compound; symmetry; lab value; functional; unit-cell edge length a [Å]; lattice parameter b [Å]; lattice parameter c [Å]
perovskite O3TiY; No. 62; a = 5.692, b = 7.623, c = 5.343 Å (290 K, X-ray diffraction, on the paper's own axes); RPBE; 5.742; 7.760; 5.377